DFT results

DFT-PBEsol predicts that Ru (at 2.5 GPa) has an atomic volume of 13 Å³ per atom. In experiments on Ru (P63/mmc) at ambient pressure, the volume is 13.55 Å³/atom (diffraction).
RPBE predicts that HfN2Ru [P3m1, trigonal] has an atomic volume of 12 Å³ per atom.
DFT-r2SCAN gives Li2SrSnS4 [I-42m] (at 2 GPa) an atomic volume of 21 Å³ per atom. As measured, Li2SrSnS4 (I-42m) at ambient pressure has a volume of 21.94 Å³/atom (296 K, diffraction).
DFT-PBE predicts that Pr4Co5P5 [Cmcm] has an atomic volume of 17 Å³ per atom.
PET-OMat-S+D3(BJ) (machine-learned potential) gives CdMoO6Te [P-42_1m, tetragonal] an atomic volume of 14 Å³ per atom. Experimentally, it has a volume of 14.05 Å³/atom (diffraction).
DFT-r2SCAN predicts that HfO6Pb2Zr [P4/mmm, tetragonal] (at 5 GPa) has an atomic volume of 14 Å³ per atom.
GFN1-xTB (tight binding) gives In4AsN3 [P-43m] (+2.25% uniaxial strain along [111]) an atomic volume of 19 Å³ per atom.
DFT-PBE predicts that Ni2Fe3 [Immm] has an atomic volume of 11 Å³ per atom.
PET-OMAD-S+D3(BJ) (machine-learned potential) predicts that W4Se7Te [P3m1] (-1% biaxial strain in the (0001) plane) has an atomic volume of 19 Å³ per atom.
DFT-r2SCAN gives CaMnO3 [Pnma] (no spin) an atomic volume of 10 Å³ per atom.
DFT-PBEsol gives CoFeMn2Ti2V2 [P4mm, tetragonal] (-1% uniaxial strain along [001]) an atomic volume of 12 Å³ per atom.
DFT-PBEsol predicts that B2NP [R3m] has an atomic volume of 9 Å³ per atom.
DFT-PBEsol gives PW [I4_1md, tetragonal] an atomic volume of 14 Å³ per atom. In the lab, PW (Pnma) shows a volume of 14.39 Å³/atom (diffraction).
rev-vdW-DF2 gives GeHfTe4 [Cmc2_1, orthorhombic] an atomic volume of 29 Å³ per atom. In experiments on it, the volume is 29.03 Å³/atom (290 K, diffraction).
DFT-PBEsol gives CaGaO6SrTa [I-4, tetragonal] an atomic volume of 12 Å³ per atom.
PET-MAD-S 1.6 (machine-learned potential) predicts that ordered Cd0.5Hg0.5S [Pmn2_1, orthorhombic] has an atomic volume of 26 Å³ per atom.
GFN1-xTB (tight binding) gives GaAl2PAs2 [P3m1] an atomic volume of 22 Å³ per atom.
EAM (force field) gives L11 NiCu [R-3m] an atomic volume of 11 Å³ per atom.
r²SCAN+D3(BJ) predicts that H2O [P42nm] (+3.6% uniaxial strain along [001]) (remark: doubtful) has an atomic volume of 6 Å³ per atom. Experiment gives unstrained H2O (R-3) a volume of 8.32 Å³/atom (diffraction).
DFT-PBEsol predicts that CdIn2S4 [I-4, tetragonal] has an atomic volume of 25 Å³ per atom. As measured, CdIn2S4 (Fd-3m) has a volume of 22.48 Å³/atom (diffraction).
r²SCAN+rVV10 predicts that h-BN (at 4.5 GPa) has an atomic volume of 8 Å³ per atom. Experimentally, BN (P63/mmc) at ambient pressure has a volume of 9.04 Å³/atom (diffraction).
DFT-PBEsol predicts that LaLuO3 [P3m1, trigonal] has an atomic volume of 14 Å³ per atom.
AM05 predicts that ordered Mg0.5Zn0.5O [P3m1, trigonal] has an atomic volume of 12 Å³ per atom.
DFT-PBEsol predicts that ordered Zr0.75Ti0.25N [I4/mmm, tetragonal] has an atomic volume of 11 Å³ per atom.